Calculated properties

Formula  Space group  Case  Method  Remark  Result  experimental value
YSc2Ga3N6  Cm, No. 8  -  PET-OMat-S+D3(BJ) (machine-learned potential)  -  lowest optical phonon at the zone centre (negative if imaginary) -149.8 cm⁻¹  -
Fe2CoNi5  Pmmm  -  r2SCAN meta-GGA  -  magnetic moment 1.41 μB/atom  -
tetragonal InTe  -  +6.75% shear strain between [001] and [100]  DFT (PBEsol)  -  energy relative to the unstrained cell 8.005 meV/atom; shear stress 1.216 GPa  -
NiAg  Pm-3m  -  DFT (PBEsol)  -  volume 13.4 Å³/atom  -
ZrNi4Zn  F-43m, No. 216  -0.8% biaxial strain in the (110) plane  DFT (PBEsol)  -  volume 12.3 Å³/atom  -
RuCuAl4  P4/mmm  -  WC  -  theoretical band gap 0.00 eV  -
In  I4_1/amd, No. 141  -  DFT (PBE)  doubtful  volume 28.2 Å³/atom  In (I4/mmm): volume 26.14 Å³/atom (diffraction)
IrO2  P42/mnm  +1% uniaxial strain along [001]  DFT-LDA  -  lowest optical phonon at the zone centre (negative if imaginary) 167.2 cm⁻¹  -
high quartz (SiO2)  -  -2% biaxial strain in the (0001) plane  PET-OMAD-S (machine-learned potential)  -  volume 13.6 Å³/atom  unstrained SiO2 (P6222): volume 13.23 Å³/atom (diffraction)
NaMnVF6  P4_2nm, No. 102  -  CHGNet 0.3.0 (machine-learned potential)  -  volume 13.5 Å³/atom  -
Al2PAs  P3m1, No. 156  -  MS2  -  theoretical band gap 2.11 eV  -
HfSi3O8  C2/m  -  DFT (PBE)  doubtful: it includes the strain energy of another functional's geometry  formation energy -2.75 eV/atom  -